First-principles data

GaAl$_3$O$_6$ (Cm) by WC → directionally averaged hole effective mass (harmonic mean) 4.044 m_e
TaNbCo4 (F-43m) by GGA-PBE → total magnetic moment per atom 0.15 Bohr magnetons per atom
MgGd2Al3 (P63/mmc) by PBE+U → length of lattice vector a 5.733 Å, c 9.260 Å
Ga$_3$Al$_3$N$_4$As$_2$ (Cm) by PET-OMat-S (machine-learned potential) → bulk modulus B 115 GPa
SbVSe$_4$ (P$\bar{6}$m2), +1% uniaxial strain along [11-20] by r²SCAN → total magnetic moment per atom 0.17 Bohr magnetons per atom
CrSO$_6$ (P4mm) by r²SCAN+rVV10 → formation energy -1.04 eV/atom
tellurium-I by GGA-PBE (remark: without LO-TO splitting) → ω$_{max}$(Γ) 128 cm-1 [lab value: highest zone-centre phonon 140 cm⁻¹ (trigonal, 300 K, Raman scattering)]
Dy$_2$Co$_3$NiGe$_4$ (P$\bar{4}$m2) by GGA-PBE → formation energy -0.62 eV/atom
Cs$_2$MnSnTe$_4$ (Fddd), +3.6% uniaxial strain along [010], other dimensions held by MACE-MPA-0 (machine-learned potential) → energy relative to the unstrained structure 2.052 meV atom⁻¹, uniaxial stress (tension positive) 0.408 GPa
InCu$_3$O$_2$ (Pmma), at 16 GPa by GGA-PBE → density of electronic states g(E) within roughly 0.4 eV on either side of the Fermi level 0.188 states/eV per atom
CdZnC4N4S4 (I-4), +1.2% biaxial strain in the (001) plane by GGA-PBEsol → strain along the (001) plane normal -2.314 %
HfZrTi$_2$N$_4$ (Pmmm) by GGA-PBEsol → length of lattice vector a 3.106 Å, unit-cell parameter b 4.383 Å, c 6.216 Å, ρ 8.270 g/cm3, mean distance to the closest neighbouring atom 2.182 Å, shortest Hf nearest-neighbour distance 2.174 Å